Computed values

Within rev-vdW-DF2, ScLaPt2Al2 in P-3m1 is found to have a lowest Γ-point phonon frequency excluding acoustic modes (imaginary reported as negative) of 66.89 1/cm. AsGaSr in P3m1, no. 156 was studied in BEEF-vdW, where its lowest Γ-point phonon frequency excluding acoustic modes (imaginary reported as negative) equals 109.6 1/cm. Within HSE06, Al₂CuGaLa in I4mm, no. 107 is found to have a lowest Γ-point phonon frequency excluding acoustic modes (imaginary reported as negative) of 108.4 1/cm. Within PBEsol, Al₂CdPd₉ in P3̄m1, no. 164 is found to have a lowest Γ-point phonon frequency excluding acoustic modes (imaginary reported as negative) of 33.51 1/cm. Within r2SCAN, Ag₃Na₃Sb₂ in R3̄m, no. 166 (uniaxially strained by +2% along [0001]) is found to have a lowest Γ-point phonon frequency excluding acoustic modes (imaginary reported as negative) of 41.27 1/cm. Cu₂Hf in P6/mmm, no. 191 was studied in PET-OMat-S (machine-learned potential), where its lowest Γ-point phonon frequency excluding acoustic modes (imaginary reported as negative) equals 112.7 1/cm. CuIrNbRu in Pmmm, no. 47 was studied in PBEsol, where its lowest Γ-point phonon frequency excluding acoustic modes (imaginary reported as negative) equals 130.8 1/cm, its electron-phonon coupling parameter equals 0.391 and its electron mean free path (EMFP) at 300 K equals 5.042 nm. Within r2SCAN, SnSi4 in I-4m2 is found to have a lowest Γ-point phonon frequency excluding acoustic modes (imaginary reported as negative) of 64.69 1/cm. Within r2SCAN, gamma-Ca₂O₄Si in Pnma, no. 62 is found to have a lowest Γ-point phonon frequency excluding acoustic modes (imaginary reported as negative) of 76.52 1/cm, an ε∞ (isotropic average) of 2.822 and a polarization-averaged long-wavelength refractive index of 1.680. When it is measured, the refractive index is 1.645 (powder, at 589 nm, middle principal value, petrographic microscope). Within r2SCAN, SrCaGa in P4/nmm is found to have a lowest Γ-point phonon frequency excluding acoustic modes (imaginary reported as negative) of 64.26 1/cm. Within PET-OMat-S (machine-learned potential), ordered GeS₀.₂₅Se₀.₂₅Te₀.₅ in R3m, no. 160 (-1.5% (0001) biaxial strain, out-of-plane dimension fixed) is found to have a lowest Γ-point phonon frequency excluding acoustic modes (imaginary reported as negative) of 43.03 1/cm. Within r2SCAN, HfMoTi₂ in Immm, no. 71 (with the lattice vectors of HfTi₂Cr) is found to have a lowest Γ-point phonon frequency excluding acoustic modes (imaginary reported as negative) of 108.7 1/cm. Within r2SCAN+D3(BJ)-ATM, Ba₂CdO₆Te in R3̄, no. 148 (under biaxial strain of +2.4% in the (0001) plane) is found to have a lowest Γ-point phonon frequency excluding acoustic modes (imaginary reported as negative) of 79.39 1/cm, an ε∞ (isotropic average) of 4.163 and a polarization-averaged long-wavelength refractive index of 2.041. HfTi5Mo2Ga4 in C2/m (+0.8% biaxial strain in the (001) plane) was studied in r2SCAN, where its lowest Γ-point phonon frequency excluding acoustic modes (imaginary reported as negative) equals 86.34 1/cm. Ruddlesden-Popper Ba₂O₄Sn in I4/mmm, no. 139 was studied in r2SCAN+D3(BJ), where its lowest Γ-point phonon frequency excluding acoustic modes (imaginary reported as negative) equals 92.96 1/cm, its ε∞ (isotropic average) equals 3.990, its polarization-averaged long-wavelength refractive index equals 1.998 and its birefringence (ne − no) equals 0.030. Within HSE06+D3, ClMgO in C2/m, no. 12 is found to have a lowest Γ-point phonon frequency excluding acoustic modes (imaginary reported as negative) of -173.4 1/cm. BaCuSbSn in Cmcm, no. 63 was studied in r2SCAN, where its lowest Γ-point phonon frequency excluding acoustic modes (imaginary reported as negative) equals 32.63 1/cm. AlSb ([110], [001] shear strain component = +1.5%) was studied in optB88-vdW, where its lowest Γ-point phonon frequency excluding acoustic modes (imaginary reported as negative) equals 304.7 1/cm. Within MACE-MPA-0+D3(BJ) (machine-learned potential), Br₆Ca₂Sr in P6̄2m, no. 189 is found to have a lowest Γ-point phonon frequency excluding acoustic modes (imaginary reported as negative) of -67.73 1/cm. ordered TaReS₃.₅Se₀.₅ in P3m1, no. 156 was studied in r2SCAN+D3(BJ), where its lowest Γ-point phonon frequency excluding acoustic modes (imaginary reported as negative) equals 16.56 1/cm. Within PET-MAD-S 1.6 (machine-learned potential), LiN₂Ta in I4̄2d, no. 122 is found to have a lowest Γ-point phonon frequency excluding acoustic modes (imaginary reported as negative) of 164.2 1/cm. CuLiMgS₄Sn in I4̄, no. 82 (under biaxial strain of +2% in the (001) plane) was studied in HSE06, where its lowest Γ-point phonon frequency excluding acoustic modes (imaginary reported as negative) equals 84.44 1/cm. Within r2SCAN, BrCsF₆ in R3̄m, no. 166 (+2.25% (112̄0) biaxial strain, out-of-plane dimension fixed) is found to have a lowest Γ-point phonon frequency excluding acoustic modes (imaginary reported as negative) of 30.03 1/cm. SiSn in R-3m was studied in PBEsol, where its lowest Γ-point phonon frequency excluding acoustic modes (imaginary reported as negative) equals 43.87 1/cm.